Calculated properties

## LiInO2 in I41/amd, (110) surface, 4.6 Å film
HSE06@PBE results
computed bandgap: 2.5 eV
expt.: LiInO2 (I41/amd): optical gap 4.0 eV (from a Tauc plot, at an unstated temperature, by diffuse reflectance, on a powder)

## AlInGa2Cu2O8 in Pm
DFT-PBEsol results
magnetic moment: 0.1 μB per atom

## Fe4Ni in C2/m, (100) surface, 5.7 Å film
DFT-PBE results
remark: doubtful: it includes the strain energy of another functional's geometry
γ_surf: 2.7 J/m2

## GeO₈SiSn₂ in I4̄
DFT-PBE results
computed bandgap: 1.3 eV

## BiSbTe₃ in R3m, isolated sheet, 1 layer
PBE+D3 results
ionization energy: 5.1 eV

## FeB-type hafnium monosilicide, Ta atom occupying a Hf lattice site, 1 in 16
r2SCAN+D3(BJ)-ATM results
DOS within ~0.4 eV of EF: 0.261 states/eV per atom

## GeSi₁₁ in Pmm2, neutral Si vacancy (site 6 of 7), 24-atom cell
DFT-r2SCAN results
remark: doubtful: the moment doesn't fit the electron count, so bands are partly filled on this k-mesh
computed gap between the highest occupied and lowest unoccupied levels: 0.000 eV

## GeSb₂Se₄, Bi atom occupying a Se lattice site (next to 3 Ge) in a sheet, 1 in 16
DFT-PBEsol results
remark: doubtful
WF: 4.8 eV

## Fe₂Ni₃ in C2/m
DFT-PBE results
magnetic moment: 1.4 μB per atom
expt.: Fe0.4Ni0.6 (alloy, Fm-3m): saturation moment per atom 1.45 μB

## ordered Mo₀.₇₅W₀.₂₅Te₂, isolated sheet
DFT-PBEsol results
ionization energy: 4.9 eV

## auricupride (AuCu₃)
DFT-PBEsol results
V/N: 13 Å³/atom
expt.: volume 13.08 Å³/atom (diffraction)

## HfZrTiSe6 in Cm
PBE+D3(BJ) results
V/N: 23 Å³/atom

## BrCl₂K₃ (001) in Immm, 6.9 Å film
PBE+D3(BJ) results
computed bandgap: 4.2 eV

## alpha-cristobalite silica (100) in P4₃2₁2, 5.1 Å film
DFT-PBE results
computed direct gap Eg,dir: 5.651 eV
expt.: bulk SiO2 (P42/mnm): optical gap 8.75 eV (single crystal, 290 K, optical absorption threshold)

## LaSc in Pmma
PET-OMat-S (machine-learned potential) results
V/N: 31 Å³/atom

## 3R-molybdenum disulfide, isolated sheet, 1 layer
PBE+D3(BJ) results
energy of cleavage: 0.5 J/m2